First-principles data

KClF6 (R-3m), +0.8% biaxial strain in the (11-20) plane
functional: PET-MAD-S 1.6 (machine-learned potential)
volume: 14.9 Å³/atom

C6H4S4 (P21/c), at 6 GPa
functional: r²SCAN+D3(BJ)-ATM
volume: 11.0 Å³/atom
observed: C6H4S4 (P21/c) at ambient pressure: volume 13.96 Å³/atom (150 K, diffraction)